Computed values

[DFT (PBE)] MgCuAl2 in Cmcm: lattice constant a = 4.031 Å, lattice constant b = 9.303 Å, lattice constant c = 7.111 Å, density = 3.532 g/cm³, mean distance to the nearest neighbour = 2.547 Å, shortest distance from Al to its first shell of neighbours = 2.513 Å [experiment: a = 4.012, b = 9.265, c = 7.124 Å (diffraction, on the paper's own axes)]
[PET-MAD-S 1.6 (machine-learned potential)] Tl2BC2 in I4/mmm, #139: formation energy = 1.12 eV/atom
[MACE-MPA-0 (machine-learned potential)] Li2SrTa2Te7 in I4/mmm: formation energy = -0.51 eV/atom
[DFT (PBEsol)] NbWMo2 in Fm-3m, #225: volume = 15.9 Å³/atom